DFT results

crystal	space group	method	result	experimental value
Ce(HPO3)2	P-3m1, No. 164	r2SCAN with spin–orbit coupling	VB spin splitting 0.00 meV; valence-band linear Rashba/Dresselhaus spin-splitting coefficient 0.00 eV Å; conduction-band spin splitting Δc 0.00 meV; k-linear conduction-band spin-splitting coefficient 0.00 eV Å	-
C12H14CoN4O6	P-1, No. 2	r2SCAN+rVV10	average volume per atom 9.1 Å³/atom	volume 9.93 Å³/atom (273 K, diffraction)